First-principles data

crystal, symmetry, experimental value, method, remark, result
Cu5Ge, R32, -, DFT (PBEsol), -, bulk modulus 156 GPa
C8H6S2, P21/c, "a = 7.734, b = 5.729, c = 8.933 Å (single crystal, 133 K, single-crystal X-ray diffraction, on the paper's own axes)", r2SCAN+D3(BJ), doubtful: two programs disagree under rVV10, lattice constant a 8.310 Å; lattice constant c 8.010 Å